Computed values

Na₂CdSnO₄ (P2/m), sulfur-on-oxygen substitution (next to 1 Cd, 3 Na and 2 Sn), 1/16 substitution | DFT (r2SCAN) | calculated width of the largest electronic gap close to EF: 1.893 eV | calculated HOMO-LUMO energy gap ΔEHL: 1.893 eV
KAgRuF₆ (P312), neutral interstitial hydrogen, 27-atom simulation cell | SOGGA | calculated width of the largest electronic gap close to EF: 1.317 eV | calculated HOMO-LUMO energy gap ΔEHL: 0.000 eV
Mo2STe3, Se substituting for Te (site 2 of 3) in a sheet, 1 in 18 | HSE12 | calculated width of the largest electronic gap close to EF: 1.722 eV | calculated HOMO-LUMO energy gap ΔEHL: 1.722 eV
hexagonal InGaO₃ (P6₃/mmc), selenium-on-oxygen substitution (4-fold site), 1/18 substitution | DD-r2SCANH | calculated width of the largest electronic gap close to EF: 3.264 eV | calculated HOMO-LUMO energy gap ΔEHL: 3.264 eV; vs measured: undoped InGaO3 (β-Ga2O3 type, C2/m): band gap 3.3 eV (approximate)
Sc₃InAl₃N₇ (Cm) | HISS | calculated width of the largest electronic gap close to EF: 3.232 eV | calculated HOMO-LUMO energy gap ΔEHL: 3.232 eV
Rb2LaBiSe4 (P2/m), Zn substituting for Bi, 1 in 4 | DFT (LDA) (remark: doubtful) | calculated width of the largest electronic gap close to EF: 1.185 eV
Mg₂SnSiP₄ (I4̄), germanium-on-tin substitution, 1/8 substitution | DFT (PBEsol) | calculated width of the largest electronic gap close to EF: 1.534 eV | calculated HOMO-LUMO energy gap ΔEHL: 1.534 eV
CuNbO₃ (P1̄), zinc-on-copper substitution, 1/6 substitution | hybrid DFT (HSE06) | calculated width of the largest electronic gap close to EF: 1.253 eV | calculated HOMO-LUMO energy gap ΔEHL: 1.253 eV | cell spin magnetic moment: 1 Bohr magnetons | largest on-site spin moment: 0.240 Bohr magnetons; vs measured: undoped CuNbO3 (C2/m): band gap 2.0 eV (approximate value)
Cd₄HgS₃Te₂ (Cm), neutral sulfur vacancy defect (site 1 of 3), 30-atom simulation cell | B3LYP | calculated width of the largest electronic gap close to EF: 1.922 eV | calculated HOMO-LUMO energy gap ΔEHL: 1.922 eV
BeZn6S4Te3 (Cm), Cd substituting for Zn (site 3 of 6), 1 in 12 | hybrid DFT (HSE06) | calculated width of the largest electronic gap close to EF: 1.960 eV | calculated HOMO-LUMO energy gap ΔEHL: 1.960 eV
K2NaMnCl6 (I4/m), neutral K interstitial, 30-atom cell | DFT (r2SCAN) | calculated width of the largest electronic gap close to EF: 1.514 eV | calculated HOMO-LUMO energy gap ΔEHL: 0.000 eV
Cd6SSe4Te (Cm), neutral Te-on-Se antisite (site 1 of 4), 36-atom cell | hybrid DFT (HSE06) | calculated width of the largest electronic gap close to EF: 1.297 eV | calculated HOMO-LUMO energy gap ΔEHL: 1.297 eV
Rb₂PtH₆ (Fm3̄m), cesium-on-rubidium substitution, 1/16 substitution | hybrid DFT (HSE06) | calculated width of the largest electronic gap close to EF: 5.049 eV | calculated HOMO-LUMO energy gap ΔEHL: 5.049 eV
Ca₃SiO (Imma) | revPBE0 | calculated width of the largest electronic gap close to EF: 1.256 eV | calculated HOMO-LUMO energy gap ΔEHL: 1.256 eV; vs measured: band gap 0.87 eV (powder, diffuse reflectance)
tetracalcium trialuminate (I4̄3m), phosphorus-on-oxygen substitution (3-fold site), 1/26 substitution | hybrid DFT (HSE06) | calculated width of the largest electronic gap close to EF: 2.518 eV | calculated HOMO-LUMO energy gap ΔEHL: 2.518 eV | cell spin magnetic moment: 1 Bohr magnetons | largest on-site spin moment: 0.452 Bohr magnetons
KTaO3 (C2/m), neutral O vacancy (site 2 of 3), 30-atom cell | r2SCAN+rVV10 | calculated width of the largest electronic gap close to EF: 2.647 eV | calculated HOMO-LUMO energy gap ΔEHL: 0.953 eV; vs measured: undoped KTaO3 (Pm-3m): band gap 3.6 eV (powder, diffuse reflectance absorption spectroscopy)
InGa₆P₇ (R3m), neutral indium-on-phosphorus antisite defect (site 4 of 7), 42-atom simulation cell | hybrid DFT (HSE06) (remark: doubtful: the moment doesn't fit the electron count, so bands are partly filled on this k-mesh) | calculated width of the largest electronic gap close to EF: 0.667 eV | calculated HOMO-LUMO energy gap ΔEHL: 0.000 eV | cell spin magnetic moment: 1 Bohr magnetons | largest on-site spin moment: 0.111 Bohr magnetons
Ba₂Ti₁₃O₂₂ (Cmce), sulfur-on-oxygen substitution (site 5 of 7), 1/44 substitution | HISS+SOC (remark: doubtful: the cell isn't fully relaxed) | calculated width of the largest electronic gap close to EF: 1.269 eV | calculated HOMO-LUMO energy gap ΔEHL: 1.269 eV
Sb3AsS6, neutral As-on-Sb antisite (3-fold site) in a sheet, 40-atom cell | HISS | calculated width of the largest electronic gap close to EF: 1.740 eV | calculated HOMO-LUMO energy gap ΔEHL: 1.740 eV
AlB₂As₃ (P3m1) | DFT (LDA) | calculated width of the largest electronic gap close to EF: 0.273 eV | calculated HOMO-LUMO energy gap ΔEHL: 0.273 eV
minium (red lead), aluminum-on-lead substitution (6-fold site), 1/12 substitution | hybrid DFT (HSE06) | calculated width of the largest electronic gap close to EF: 1.927 eV | calculated HOMO-LUMO energy gap ΔEHL: 0.000 eV; vs measured: undoped Pb3O4 (P42/mbc): band gap 2.1 eV (diffuse reflectance spectroscopy)
LiZrNiIn (F-43m), Cu substituting for Ni, 1 in 8 | DFT (PBEsol) | calculated width of the largest electronic gap close to EF: 0.658 eV | calculated HOMO-LUMO energy gap ΔEHL: 0.000 eV
HgGa₄Sb₄Se (R3m), aluminum-on-gallium substitution (site 4 of 4), 1/16 substitution | HSE12s+SOC | calculated width of the largest electronic gap close to EF: 0.423 eV | calculated HOMO-LUMO energy gap ΔEHL: 0.423 eV
ScOF (P41212) | hybrid DFT (HSE06) | calculated width of the largest electronic gap close to EF: 6.180 eV | calculated HOMO-LUMO energy gap ΔEHL: 6.180 eV